{"formula": "Ge-I", "lab value": "volume = 22.63 Å³/atom (diffraction)", "xc": "TPSS", "cell volume per atom [Å3/atom]": 23.8}